{"formula": "BaSrZr2O6", "sg": "Imm2", "xc": "LDA", "highest zone-centre vibration of the computed cell [cm⁻¹]": 810.8}
{"formula": "Al3 Ga1 N3 P1", "sg": "P3m1, trigonal", "case": "(11-20) slab, 6.6 Å thick layer", "xc": "r²SCAN", "remark": "doubtful: it includes the strain energy of another functional's geometry", "surface energy [J/m2]": 1.02}
{"formula": "Be2 I1 P1", "sg": "R3m, rhombohedral", "case": "nanosheet, 1L", "xc": "PBE+D3(BJ)", "mean distance to the nearest neighbour [Å]": 2.173, "height between the outermost atoms [Å]": 3.353, "lattice constant a [Å]": 3.706}
{"formula": "Mo1 S2 Te2 W1", "sg": "Cm, monoclinic", "xc": "HSE06@PBE", "calculated smallest direct gap [eV]": 1.371}
{"formula": "Nb1 S3 Te1 W1", "sg": "P3m1, trigonal", "case": "Va_Te⁰ defect, 24-atom supercell, elemental reference states", "xc": "LDA", "remark": "doubtful: it includes the strain energy of another functional's geometry", "formation energy [eV]": 0.52}
{"formula": "Mg1 O6 Zn5", "sg": "P31m, trigonal", "case": "(10-10) slab, 14.6 Å thick layer", "xc": "GGA-PBEsol", "mean distance to the nearest neighbour [Å]": 1.940, "distance between the film's outermost nuclei [Å]": 13.02, "shortest distance between two atoms [Å]": 1.858}
{"formula": "calcite-type chromium borate", "case": "Oᵢ⁰ defect, 40-atom host supercell", "xc": "GGA-PBE", "net spin moment of the cell [μB]": 24, "largest spin moment on one atom [μB]": 2.829}
{"formula": "Pt1 S1 Se1", "sg": "P3m1, trigonal", "xc": "rev-vdW-DF2", "density of states within about 0.4 eV of the Fermi level [states/eV per atom]": 0.224}
{"formula": "silver tetrachloroaluminate", "sg": "P-1, triclinic", "xc": "HSE06@PBE", "calculated band gap [eV]": 4.53}
{"formula": "Bi1 Sb1 Se1 Te2", "sg": "R3m, rhombohedral", "xc": "MACE-MPA-0+D3(BJ) (machine-learned potential)", "bulk modulus [GPa]": 36}
{"formula": "C4 Si3 Sn1", "sg": "P3m1, trigonal", "case": "(11-20) slab, 6.4 Å thick layer", "xc": "GGA-PBEsol", "ionization potential [eV]": 5.32}
{"formula": "As1 Ga1 In1 Sb1", "sg": "R3m, rhombohedral", "case": "(11-20) slab, 4.4 Å thick layer", "xc": "GGA-PBE", "surface energy [J/m2]": 0.35}
{"formula": "Pb1 Pt2 S3 Se5 Sn1", "case": "nanosheet", "xc": "MS2", "remark": "doubtful", "electron affinity [eV]": 5.29}
{"formula": "ferroelectric lithium tantalate", "sg": "R3c, rhombohedral", "xc": "LDA", "calculated widest gap near the Fermi level [eV]": 3.721, "calculated gap between filled and empty levels [eV]": 3.721, "experiment": "band gap = 4.7 eV"}
{"formula": "Au1 K1 S1", "sg": "Cmcm, orthorhombic", "xc": "GGA-PBEsol", "volume [Å³/atom]": 26.9, "experiment": "volume = 26.89 Å³/atom (diffraction)"}
{"formula": "SrSi2", "sg": "P4332", "case": "(001) surface, 4.9 Å film", "xc": "PET-OMAD-S (machine-learned potential)", "surface energy [J/m2]": 0.83}
{"formula": "Cd1 K1 Sb1", "sg": "P4/nmm, tetragonal", "case": "(100) slab, 9.6 Å thick layer", "xc": "GGA-PBEsol", "surface energy [J/m2]": 0.37}
{"formula": "strontium stannate", "sg": "Imma, orthorhombic", "xc": "GGA-PBEsol", "formation energy [eV/atom]": -2.33}
{"formula": "molybdenum monoarsenide", "sg": "P6₃/mmc, hexagonal", "case": "P_As defect, 6.25% P substitution", "xc": "GGA-PBE", "density of states within about 0.4 eV of the Fermi level [states/eV per atom]": 0.479}
{"formula": "Mo1 N2 Ti1", "sg": "P6₃/mmc, hexagonal", "case": "W_Mo defect, 1/8 substitution", "xc": "LDA", "density of states within about 0.4 eV of the Fermi level [states/eV per atom]": 0.532}
{"formula": "Nb3MoO6", "sg": "R3", "xc": "GGA-PBE", "remark": "doubtful: it includes the strain energy of another functional's geometry", "formation energy [eV/atom]": -2.08}
{"formula": "C2 Si1 Sn1", "sg": "P3m1, trigonal", "case": "P_Si defect (site 1 of 2), 1/8 substitution", "xc": "LDA", "remark": "doubtful", "net spin moment of the cell [μB]": 0.000, "largest spin moment on one atom [μB]": 0.000}
{"formula": "C4 Ge2 Si5 Sn1", "sg": "P3m1, trigonal", "case": "Ga_Si defect (site 4 of 5), 1/15 substitution", "xc": "GGA-PBEsol", "density of states within about 0.4 eV of the Fermi level [states/eV per atom]": 0.132}
{"formula": "B2 iron rhodium", "case": "(110) slab, 6.3 Å thick layer", "xc": "PW91", "magnetic moment [μB/atom]": 2.10}